DFT results

GGA-PBEsol gives Pt7Co (space group I4/mmm) (remark: not the ground state) a cell length a of 5.490 angstrom, a c-axis lattice parameter of 7.755 angstrom, a calculated density of 20.24 g/cm^3, a nearest-neighbor distance averaged over all atoms of 2.743 angstrom, a shortest Pt–X distance (X in the first shell) of 2.743 angstrom and a first-shell Pt bond distance (max.) of 2.745 angstrom. LAK gives Ba2BiInS5 (space group Cmc21) a calculated bandgap of 2.22 eV. Experiment gives it a band gap of 1.55 eV (UV-vis-NIR optical absorption). HSE06+D3 predicts that C4H10 (space group P21/c) (-3.6% biaxial strain in the (001) plane, other dimensions held) has a calculated minimum direct energy gap of 8.635 eV. HSE06 gives Mg5Zn (space group Amm2) a V/N of 21.3 A^3/atom.